{"compound": "gadolinium platinum germanide GdPtGe", "space_group": "P-6m2", "method": "PBEsol with Hubbard-I f levels", "calculated band gap in the Hubbard-I approximation (zero or set by a 4f level) [eV]": 0.0}
{"compound": "kesterite Cu2ZnGeS4", "measured": "band gap = 1.85 eV (kesterite, direct)", "method": "DFT-HSE06", "calculated direct band gap [eV]": 1.91}
{"compound": "Eu-Pd-Ga compound EuPdGa2", "space_group": "Cmcm", "method": "r²SCAN+U, with Eu²⁺ and U = 5 eV", "bottom of the unoccupied 4f states (r2SCAN+U) [eV]": 8.8, "energy position of the topmost occupied 4f state from r²SCAN+U [eV]": -1.5}
{"compound": "TaCo4P3", "space_group": "Imm2", "method": "DFT-r2SCAN", "K0 [GPa]": 216}
{"compound": "cobalt manganese iron oxide CoMnFe4O8", "space_group": "C2/m", "method": "r²SCAN+U", "calculated direct band gap [eV]": 1.49}
{"compound": "Hf2SnS6", "space_group": "P-3m1", "system": "no spin", "method": "DFT-PBE", "formation energy per atom [eV/atom]": -1.2}
{"compound": "Mg3CdS4", "space_group": "Cmmm", "method": "r²SCAN+rVV10", "formation energy per atom [eV/atom]": -1.4}
{"compound": "Be3Al2Si5C8", "space_group": "P3m1", "method": "DFT (LDA)", "formation energy per atom [eV/atom]": -0.2}
{"compound": "hausmannite (Mn3O4)", "measured": "density = 4.84 g/cm³ (hausmannite (alpha)), cohesive energy = 3226.6 kJ/mol, or 4.7774 eV per atom (298 K)", "method": "DFT-r2SCAN", "density ρ [g/cm^3]": 4.96, "formation energy with respect to competing phases [meV/atom]": 26, "cohesive energy per atom [eV/atom]": 5.06}
{"compound": "NiCoMnO4", "space_group": "Imma", "method": "r²SCAN+U", "formation energy per atom [eV/atom]": -1.6}
{"compound": "Pb3(AsO4)2", "space_group": "C2", "method": "r²SCAN with spin-orbit coupling", "Eg (r2SCAN+SOC) [eV]": 3.67}
{"compound": "CaO2H2", "space_group": "Pmn2_1", "measured": "CaO2H2 (P-3m1): volume = 11.04 Å³/atom (diffraction)", "method": "DFT-PBE", "atomic volume [Å³/atom]": 14}